ordered Hg₀.₂₅Zn₀.₇₅S₀.₅Se₀.₅ in P3m1; r²SCAN+D3(BJ); calculated band gap: 1.2 eV
Ba₃Sn₂TiO₉ in P4/mmm, ε_biax = -0.8% in the (100) plane; PET-MAD-S 1.6+D3(BJ) (machine-learned potential); energy relative to the unstrained cell: 1.874 meV/atom; mean in-plane stress, positive in tension: -2.852 GPa
ZrGeO₄ in P-4m2; DFT (PBE) (remark: doubtful); mean electronic relative permittivity: 6.136; long-wavelength refractive index (mean over directions): 2.477
ordered W₀.₅Mo₀.₅ in Cmme, pressurized to 12 GPa; r2SCAN meta-GGA; density of states within about 0.2 eV of the Fermi level: 0.492 states/eV per atom; mean Fermi velocity: 7.937 10⁵ m/s
NbW₃S₈ in Pmm2; DFT-LDA (remark: doubtful: it includes the strain energy of another functional's geometry); energy of formation: -1.2 eV per atom
ZrSiO4 in I41/amd, -3% uniaxial strain along [110]; DFT (PBE); static permittivity: 13 [expt.: unstrained ZrSiO4 (zircon, I41/amd): static permittivity = 12 (ceramic, approximate value)]
DyFePd₄ in P-6m2, in the DyFeNi₄ lattice; LAK; spin polarisation near the Fermi level: -49.66 %; largest spin moment on one atom: 4.604 μB
InAl₅P₂As₄ in Pmm2; PBE0@PBE; calculated smallest direct gap: 2.656 eV
Li₈ZrO₆ in R-3; DFT (PBEsol); calculated smallest direct gap: 5.191 eV
In₂GaN₂Sb in P3m1; DFT (PBE) (remark: doubtful: it includes the strain energy of another functional's geometry); energy of formation: 0.0 eV per atom
LiZn in Cmmm; DFT (PBEsol); volume: 14 Å³ per atom [expt.: LiZn (Fd-3m): volume = 15.14 Å³/atom (diffraction)]
La2S2Te in I4/mmm, at 4 GPa; DFT (PBE) (remark: doubtful); mean electron mass: 0.50 electron masses
W₂MoS₄Se₂, nanosheet; DFT-LDA (remark: doubtful); electron affinity: 4.2 eV
AlF₃ in Pm-3m; BLYP; shear modulus (Hill average): 66.41 GPa; Young's modulus (Hill average): 164.2 GPa; elastic constant C11: 261.4 GPa; elastic constant C12: 24.92 GPa; elastic constant C44: 44.21 GPa
Na3WN3 in Cc, +1% biaxial strain in the (010) plane; r2SCAN meta-GGA (remark: doubtful); hole mass (harmonic mean over directions): 3.166 m_e
ordered In₁.₅Al₁.₅N₂As in P3m1, biaxially strained by +1.5% in the (0001) plane, cell otherwise fixed; r2SCAN meta-GGA; calculated band gap: 0.0 eV